formula	symmetry	experimental value	method	result
SnBaS$_2$	#14	band gap 2.4 eV (monoclinic), density 4.6298 g/cm³ (monoclinic, from X-ray cell)	HSE06+D3	calculated minimum direct band gap 2.22 eV; calculated band gap in the presence of spin-orbit coupling 2.08 eV; density 4.70 g/cm³; energy relative to the most stable decomposition products 88 meV/atom
Al$_{14}$Ga$_8$MnMg$_2$Sr$_8$Li$_7$N$_{31}$	#1	-	HSE06	calculated minimum direct band gap 3.02 eV; calculated band gap in the presence of spin-orbit coupling 2.98 eV
Mg$_{24}$Cs$_2$Te$_{25}$	#119	-	HSE06	calculated minimum direct band gap 2.43 eV
Ta$_2$Ba$_4$K$_3$Cs$_3$O$_{12}$	#22	-	HSE06	calculated minimum direct band gap 3.58 eV
spinel In$_2$MgO$_4$	#227	-	HSE06	calculated minimum direct band gap 3.54 eV; calculated band gap in the presence of spin-orbit coupling 3.54 eV
Os3As2S4	P21/c	-	r2SCANh	calculated minimum direct band gap 1.06 eV; calculated band gap in the presence of spin-orbit coupling 0.73 eV; density 9.72 g/cm³; energy relative to the most stable decomposition products 91 meV/atom
SrBa$_2$Cs$_2$O$_4$	#164	-	HSE06	calculated minimum direct band gap 2.79 eV; calculated band gap in the presence of spin-orbit coupling 2.55 eV
triple perovskite Ta$_2$CoBa$_3$O$_9$	-	-	HSE06	calculated minimum direct band gap 3.98 eV; calculated band gap in the presence of spin-orbit coupling 3.53 eV
HfCaRb$_2$O$_4$	#13	-	HSE06	calculated minimum direct band gap 5.33 eV
Li9WN5	I-4	-	r²SCAN	calculated minimum direct band gap 3.13 eV
GaZnKP$_2$	#119	-	HSE06	calculated minimum direct band gap 0.84 eV; calculated band gap in the presence of spin-orbit coupling 0.82 eV
In$_5$As$_3$P$_2$	#36	In5As3P2 (alloy, F-43m): band gap 0.79 eV (film, 77 K, photoluminescence)	HSE06	calculated minimum direct band gap 0.80 eV; calculated band gap in the presence of spin-orbit coupling 0.71 eV
SnSrSe$_2$	#12	-	HSE06	calculated minimum direct band gap 1.33 eV; calculated band gap in the presence of spin-orbit coupling 1.25 eV
Hf3Pt2CuInSn2	Imm2	-	HSE06	calculated minimum direct band gap 0.93 eV; calculated band gap in the presence of spin-orbit coupling 0.53 eV
2H-WSeS	P63mc	WSeS (alloy, P63/mmc): optical gap 1.77 eV (1 layer, micro-photoluminescence peak)	HSE06	calculated minimum direct band gap 2.15 eV
tetragonal aluminum bismuth arsenide (Al2BiAs)	#122	-	HSE06	calculated minimum direct band gap 1.40 eV
wurtzite GaAs	#186	GaAs (zincblende, F-43m): band gap 1.42 eV (300 K, spectroscopic ellipsometry)	r2SCAN+rVV10	calculated minimum direct band gap 1.04 eV
orthorhombic MgCsH$_3$	-	-	HSE06	calculated minimum direct band gap 4.08 eV
Ba$_3$PO$_2$N$_2$F	#15	-	HSE06	calculated minimum direct band gap 4.37 eV; calculated band gap in the presence of spin-orbit coupling 4.23 eV
HgAg$_2$SiTe$_3$Se	#8	-	HSE06	calculated minimum direct band gap 0.93 eV
Mo$_4$Na$_2$O$_{13}$	#2	-	HSE06	calculated minimum direct band gap 3.80 eV
Y2Se2S	Pnma	-	HSE06	calculated minimum direct band gap 1.28 eV; calculated band gap in the presence of spin-orbit coupling 1.17 eV
Zr$_6$Mg$_3$Li$_{12}$N$_{14}$	#147	-	HSE06	calculated minimum direct band gap 3.38 eV; calculated band gap in the presence of spin-orbit coupling 3.12 eV
SbP$_4$O$_{12}$	#2	-	HSE06	calculated minimum direct band gap 3.40 eV; calculated band gap in the presence of spin-orbit coupling 3.34 eV